crystal & symmetry & case & method & remark & result & measured \\
\hline
In2Mg5Zn & #12 & neutral Zn-on-Mg antisite (next to 8 Mg and 4 Zn), 32-atom cell & r2SCAN meta-GGA & - & electronic density of states near the Fermi level (within about 0.4 eV) 0.356 states/eV per atom & - \\
Ag2BaPd & #166 & (10-10) surface, 8.0 Å film & r2SCAN meta-GGA & doubtful: the cells may differ in a second way, such as a distortion that only some of them made, so their differences needn't come from the stated change & specific surface energy 0.78 J m-2 & - \\
F6Li2Te & #149 & - & DFT (PBEsol) & - & ε_∞ (isotropic average) 2.638; isotropically averaged refractive index n(λ → ∞) 1.624; n_e − n_o -0.067 & - \\
AuCrPd2 & #123 & Cu substitutional on Au, 1 in 8 & r2SCAN meta-GGA & - & unit-cell parameter a 3.995 Å; c 3.825 Å; average distance from the dopant site to its 12 nearest neighbors 2.734 Å; relative change in mean atomic volume -1.140 % & - \\
RuNi2Al3 & P4/mmm & (101) surface, 8.4 Å film & rMS-RPBEl & - & electronic density of states near the Fermi level (within about 0.2 eV) 0.528 states/eV per atom & - \\
LaHfAu2Ga2 & Amm2 & neutral Au vacancy, 24-atom cell & HSE06 hybrid DFT & doubtful: the average over energy may be far from the value at the Fermi level itself, and can even change the other way & electronic density of states near the Fermi level (within about 0.4 eV) 0.535 states/eV per atom & - \\
geikielite (MgTiO3) & R-3 & Co substituting for Ti, 1 in 8 & DFT (PBEsol) & - & cell spin magnetic moment 1 Bohr magnetons; maximum spin magnetic moment on a single atom 0.740 Bohr magnetons & - \\
CuPtSb & #216 & (110) surface, 12.9 Å film & PET-OMAD-S (machine-learned potential) & - & specific surface energy 0.98 J m-2 & - \\
As2Bi3SbY6 & #2 & La substitutional on Y (next to 3 As and 3 Bi), 1 in 18 & optB88-vdW & - & electronic density of states near the Fermi level (within about 0.4 eV) 0.176 states/eV per atom & - \\
InAl3P2As2 & R3m & (11-20) surface, 4.0 Å film & HSE06 hybrid DFT & - & specific surface energy 0.63 J m-2 & - \\
MnPtSe4 & C2/m & V substituting for Mn, 1 in 6 & HSE06 hybrid DFT & not the ground state; doubtful: it includes the strain energy of another functional's geometry & ΔE_sub -1.01 eV & - \\
CuPd6Zn2 & #69 & (100) surface, 4.0 Å film & vdW-DF-cx & doubtful: it includes the strain energy of another functional's geometry & specific surface energy 2.05 J m-2 & - \\
GdOCl & P4/nmm & (100) surface, 3.9 Å film & DFT (PBEsol) & - & mean nearest-neighbour distance 2.396 Å; slab thickness between the outermost nuclei 2.968 Å; min. internuclear distance 2.173 Å & - \\
BaMg2Ge2 & I4/mmm & - & TASK & - & electronic density of states near the Fermi level (within about 0.4 eV) 0.132 states/eV per atom & - \\
Mg2S5Se2Te3Zn8 & #6 & - & PBEsol+D3(BJ) & - & effective mass of electrons 0.14 mₑ & - \\
lithium cyanamide (Li2CN2) & #139 & (100) surface, 7.3 Å film & PBE0@PBE & - & calculated min. direct gap 5.231 eV & - \\
InMgPt & #216 & (110) surface, 6.7 Å film & PET-OMat-S (machine-learned potential) & - & specific surface energy 0.79 J m-2 & - \\
Cd2MgS2Se & #44 & (100) surface, 10.4 Å film & HSE06 hybrid DFT & - & EA 3.78 eV & - \\
BiN2U2 & #139 & - & HISS & - & calculated bandgap energy 0.00 eV & - \\
Ni4P2Sr & #136 & - & DFT (PBEsol) & - & formation energy -0.64 eV per atom & - \\
CuFePt & #44 & - & DFT (PBEsol) & - & electronic density of states near the Fermi level (within about 0.2 eV) 0.583 states/eV per atom; average band velocity magnitude at E_F 4.480 10⁵ m/s; spin polarization near E_F -44.22 %; isotropic shear modulus μ (Hill approximation) 85.81 GPa; Young's modulus E in the Hill approximation 226.7 GPa; maximum spin magnetic moment on a single atom 2.902 Bohr magnetons & - \\
Hf6GaP2 & P-62m & (10-10) surface, 6.2 Å film & HSE06 hybrid DFT & - & vacuum work function 3.83 eV & - \\
In4Al2N5As & Cm & neutral Al vacancy (4-fold site), 36-atom cell, from the pure elements & r2SCAN meta-GGA & - & defect formation enthalpy ΔH_f 6.66 eV & - \\
CuAl2-type NiTa2 & - & Au substitutional on Ni, 1 in 8 & rVV10 & doubtful: it includes the strain energy of another functional's geometry & ΔE_sub 1.21 eV & - \\
fergusonite yttrium niobate & - & H substitutional on O (4-fold site), 1 in 16 & BEEF-vdW & - & calculated max. energy gap near E_F 3.025 eV; calculated energy gap between occupied and unoccupied states 0.414 eV & undoped YNbO4 (C2/c): band gap 4.4 eV (transmittance) \\
gallium vanadate (GaVO4) & #30 & Si substitutional on Ga, 25% Si & DD-RSH-CAM & doubtful & calculated max. energy gap near E_F 3.701 eV & - \\
Rh2Si & #62 & Al substitutional on Si, 1 in 8 & DFT (PBEsol) & - & ΔE_sub 0.34 eV & - \\
Se7Ta2TeW2 & #6 & Fe substitutional on Ta (next to 5 Se and 1 Te), 1 in 4 & r2SCAN+rVV10 & doubtful: the run may have ended in a false, metastable or unconverged electronic or spin state & spin polarization near E_F 17.80 %; cell spin magnetic moment 0.986 Bohr magnetons & - \\
AgLi4Lu & #191 & - & HSE06 hybrid DFT & - & formation energy 0.01 eV per atom & - \\
Au6CuV & #47 & Zn substitutional on Cu, 1 in 4 & MACE-MPA-0 (machine-learned potential) & - & ΔE_sub -0.46 eV & - \\
Al2TeSe4 & I4/m & - & r2SCAN meta-GGA & - & volume per atom 26.9 Å³/atom & - \\
CuNi2Ru2 & #139 & (110) surface, 3.7 Å film & HSE06 hybrid DFT & - & electronic density of states near the Fermi level (within about 0.2 eV) 0.732 states/eV per atom & - \\